Benchmark for C5H11NO (Fdd2)

Volume. Calculations give 7.72 Å³/atom with r2SCAN+rVV10. In the lab it is 8.20 Å³/atom (100 K, diffraction).